PBE gives HfZrO4 in P21/m (+2.4% biaxial strain in the (010) plane) an atomic volume of 11.7 Å3/atom.
rSCAN gives B2 CoAl a mean density of states in a window of roughly ±0.2 eV centred on EF of 0.383 states/eV per atom, a mean Fermi velocity ⟨vF⟩ of 3.458 10⁵ m/s, a spin polarization around the Fermi energy of 56.31 % and a largest local magnetic moment (spin contribution) of 0.150 Bohr magnetons.
PBEsol gives Si2CGe in Pm a shortest C nearest-neighbour distance of 1.895 Å and a largest C–ligand distance in the first coordination shell of 2.000 Å.
PBE predicts that LiScO2 in P41212 has a calculated energy gap of 4.39 eV.
PBEsol predicts that Y3ScIn4Ga4N12 in P3m1 (remark: without LO-TO splitting) has a highest Γ-point phonon frequency of 606 cm⁻¹.
PBEsol gives Rb4HgP2 in R-3m a ΘD (elastic) of 141.5 K.
LDA gives a two-dimensional structure of ZrSnTe4 a mean distance to the closest neighbouring atom of 2.870 Å, a vertical distance between the top and bottom atoms of 3.544 Å, a unit cell dimension a of 3.876 Å, a unit cell dimension b of 7.079 Å and a mean bond length between the Te site and its 3 nearest neighbours of 2.899 Å.
PBE predicts that LiBiNb2O6 in P4/mmm has an atomic volume of 13.1 Å3/atom.
MACE-MPA-0 (machine-learned potential) predicts that ZnAl2O4 in Pnma (remark: without LO-TO splitting) has a highest Γ-point phonon frequency of 738 cm⁻¹. When ZnAl2O4 (Fd-3m) is measured, the highest zone-centre phonon is 758 cm⁻¹ (single crystal, Raman).
GFN1-xTB (tight binding) gives ScB3N4 in Imm2 (under 3 GPa) an atomic volume of 7.7 Å3/atom.
LDA gives ordered Mg0.25Zn0.75Se in R3m a formation energy per atom of -0.79 eV atom⁻¹.
r²SCAN gives ordered Si0.25Ge0.75O2 in C2 (+1% uniaxial deformation along [100]) an average electron effective mass of 0.49 mₑ.
PBEsol gives AgCu3Ni2Sn2 in Pm (+2% (001) biaxial strain) an atomic volume of 14.3 Å3/atom.
MACE-MPA-0 (machine-learned potential) predicts that Mg2AsI in R3m has an atomic volume of 32.2 Å3/atom.
HSE06@PBE gives Na4H3F in Pm-3m (uniaxial ε_[110] = +1%, ε⊥ = 0) a calculated energy gap of 4.92 eV.
r2SCAN+rVV10 predicts that CdI2-type HfSe2 (-1% uniaxial deformation along [11-20]) has a strain energy of 1.003 meV per atom and a σ (uniaxial, tension positive) of -1.236 GPa.
PET-OMat-S (machine-learned potential) predicts that NiSi in P4/mmm has an atomic volume of 11.2 Å3/atom. As measured, NiSi (Pnma) has a volume of 12.10 Å³/atom (diffraction).
HSE06@PBE gives Na2WO4 in Fd-3m a calculated smallest valence-to-conduction band gap at the same k-point of 6.662 eV.
r²SCAN predicts that otavite (CdCO3) in R-3c (-3.6% (10-10) biaxial strain) has a strain energy of 12.75 meV per atom and an avg. in-plane stress (+ = tension) of -4.984 GPa.
PET-MAD-S 1.6 (machine-learned potential) predicts that ScAuGe in F-43m has a formation energy per atom of -0.76 eV atom⁻¹.
PBE gives a two-dimensional structure of WS2 (in-plane εxx = εyy = +1.6%) (remark: without LO-TO splitting) a highest Γ-point phonon frequency of 419 cm⁻¹.
PW91 gives Zr4PtZn in C2/m a calculated energy gap of 0.00 eV.
HSEsol predicts that PbCdI4 in P3m1 (+2.4% (0001) biaxial strain) (remark: doubtful: the step to a band edge, which was taken from another method's bands, may not hold here) has a calculated smallest valence-to-conduction band gap at the same k-point of 2.874 eV.
vdW-DF gives KCo2In9 in P6/mmm (at 0.5 GPa) a mean density of states in a window of roughly ±0.4 eV centred on EF of 0.471 states/eV per atom.